Computed values

crystal & space group & system & theory & remark & result & measured \\
\hline
tetragonal Hg$_4$MgS$_4$Te & No. 119 & - & PBEsol & - & average volume per atom 26 A^3/atom & - \\
orthorhombic CN$_6$O & No. 62 & (001) in-plane biaxial strain of +0.75% & r²SCAN+D3(BJ) & doubtful: the pseudopotential, basis or grid may have caused an error & a 5.411 Å; unit cell dimension b 5.549 Å; c-axis lattice parameter 13.80 Å; D$_{calc}$ 1.796 g cm⁻³ & CN6O (Pnma): a = 5.431, b = 5.797, c = 13.8 Å (150 K, diffraction, on the paper's own axes) \\
rhombohedral InHgPS & No. 160 & - & PET-OMat-S (machine-learned potential) & - & frequency of the lowest Γ-point optical mode (negative values denote imaginary frequencies) 33.40 cm⁻¹ & - \\
orthorhombic Cu$_2$RhTa & No. 59 & - & r2SCAN & - & average volume per atom 14 A^3/atom & - \\
tetragonal NiVSrAs$_2$ & No. 119 & - & r2SCAN & - & single-crystal elastic constant C13 50.36 GPa; single-crystal elastic constant C33 84.67 GPa; single-crystal elastic constant C44 24.50 GPa; maximum atom-resolved spin moment 1.547 μB; ν$_{VRH}$ 0.301; longitudinal wave velocity of the polycrystalline aggregate 4.396 km s⁻¹ & - \\
orthorhombic Ni$_7$CoB$_4$ & No. 38 & +2% [001] uniaxial strain, lateral dimensions fixed & SevenNet-0 (machine-learned potential) & - & E$_{strain}$ 4.096 meV atom⁻¹; uniaxial stress (tension positive) 7.274 GPa & - \\
Zr4PdNi & I422 & - & HSE12 & - & frequency of the lowest Γ-point optical mode (negative values denote imaginary frequencies) 113.4 cm⁻¹ & - \\
CsTlTaCl6 & P3m1 & -3% biaxial strain in the (0001) plane & r²SCAN-L & - & average volume per atom 27 A^3/atom & - \\
orthorhombic CoW$_2$ & No. 63 & - & r2SCAN & - & D$_{calc}$ 16.81 g cm⁻³; average nearest-neighbor distance 2.613 Å; a 3.815 Å; unit cell dimension b 11.74 Å; c-axis lattice parameter 3.763 Å; mean bond length between the Co site and its 8 nearest neighbours 2.635 Å & - \\
TiCo4Cu & F-43m & on the lattice of TiCo4Pt & PBEsol & doubtful & single-crystal elastic constant C44 84.39 GPa; maximum atom-resolved spin moment 1.289 μB; ν$_{VRH}$ 0.300; longitudinal wave velocity of the polycrystalline aggregate 5.652 km s⁻¹; aggregate shear-wave velocity V$_S$ 3.020 km s⁻¹; Debye temperature Θ$_D$ from the average sound velocity 439.6 K & - \\
orthorhombic Al$_4$As$_3$Sb & No. 24 & - & GFN1-xTB (tight binding) & - & average volume per atom 22 A^3/atom & - \\
monoclinic TaFeLaBaO$_6$ & No. 8 & lattice fixed to that of BaLaFeBiO$_6$ & HSE06 & - & calculated energy band gap 2.8 eV & - \\
Cu2ZnSi2 & C2/m & -1% biaxial strain in the (001) plane & HSEsol & - & average volume per atom 14 A^3/atom & - \\
CaCoNiSn2 & I-4m2 & - & PBEsol & doubtful & E$_{MCA}$ (positive: easy axis, negative: easy plane) 0.031 meV atom⁻¹ & - \\
orthorhombic Al$_2$Ru$_3$Si & No. 65 & (100) in-plane biaxial strain of +4.5% & SCAN+rVV10 & - & calculated energy band gap 0.0 eV & - \\
orthorhombic Au$_3$TeF$_8$ & No. 21 & - & r2SCAN & doubtful: it includes the strain energy of another functional's geometry & E$_{form}$ -1.1 eV/atom & - \\
tetragonal Pt$_2$VGe & No. 139 & - & PBEsol & not the ground state & net magnetic moment μ 0.3 μ_B/atom & - \\
rhombohedral Au$_2$La$_3$ & No. 167 & - & HISS & - & average volume per atom 31 A^3/atom & - \\
triclinic C$_{16}$H$_{14}$IN$_3$S$_2$ & No. 1 & at p = 4.5 GPa & r²SCAN+D3(BJ) & - & D$_{calc}$ 2.213 g cm⁻³; average nearest-neighbor distance 1.214 Å; shortest H nearest-neighbour distance 1.071 Å; longest H–X distance (X = first-shell neighbor) 1.089 Å; volume strain ε$_V$ -18.13 % & - \\
cubic PbCoNi$_2$ & No. 216 & - & AM05 & - & density of electronic states g(E) within roughly 0.2 eV on either side of the Fermi level 1.550 states/eV per atom; ⟨v$_F$⟩ 1.826 10⁵ m/s; degree of spin polarisation around E$_F$ -53.62 %; maximum atom-resolved spin moment 0.755 μB & - \\
orthorhombic Cu$_2$AlRh & No. 25 & (001) in-plane biaxial strain of -2% & PBEsol & - & density of electronic states g(E) within roughly 0.2 eV on either side of the Fermi level 0.404 states/eV per atom; E$_{strain}$ 9.718 meV atom⁻¹; mean in-plane stress (negative in compression) -6.143 GPa & - \\
triclinic C$_7$H$_5$Br$_2$NO$_2$ & No. 2 & ε_[001] = +1.5%, uniaxial & HSE06+D3(BJ) & - & average volume per atom 12 A^3/atom & unstrained C7H5Br2NO2 (P-1): volume 12.35 Å³/atom (293 K, diffraction) \\
C28H16N2 & C2/c & +1.2% shear strain between [010] and [001] & rev-vdW-DF2 & - & calculated energy band gap 1.5 eV & - \\
Mg2MnWO6 & P21/c & spins alternating (001) planes & GAM & - & average volume per atom 11 A^3/atom & - \\